How well do first-principles methods describe YRh2Ge2 (I4/mmm)?

### Lattice constant a
| source | value | notes |
|---|---|---|
| DFT-PBEsol | 4.08 Å | calculated |
| DFT (r2SCAN) | 4.109 Å | calculated |
| expt. | 4.103 Å | CeAl2Ga2 type |

### Volume
| source | value | notes |
|---|---|---|
| DFT-PBE | 17.75 Å³/atom | calculated |
| DFT (r2SCAN) | 17.4 Å³/atom | calculated |
| DFT (LDA) | 16.72 Å³/atom | calculated |
| PET-OMat-S (machine-learned potential) | 17.78 Å³/atom | calculated |
| MACE-MPA-0 (machine-learned potential) | 17.84 Å³/atom | calculated |
| PET-MAD-S 1.6 (machine-learned potential) | 17.35 Å³/atom | calculated |
| r²SCAN+rVV10 | 17.22 Å³/atom | calculated |
| DFT-PBEsol | 17.08 Å³/atom | calculated |
| expt. | 17.18 Å³/atom | diffraction |

### Lattice constant c
| source | value | notes |
|---|---|---|
| DFT (r2SCAN) | 10.3 Å | calculated |
| DFT-PBEsol | 10.26 Å | calculated |
| expt. | 10.207 Å | diffraction |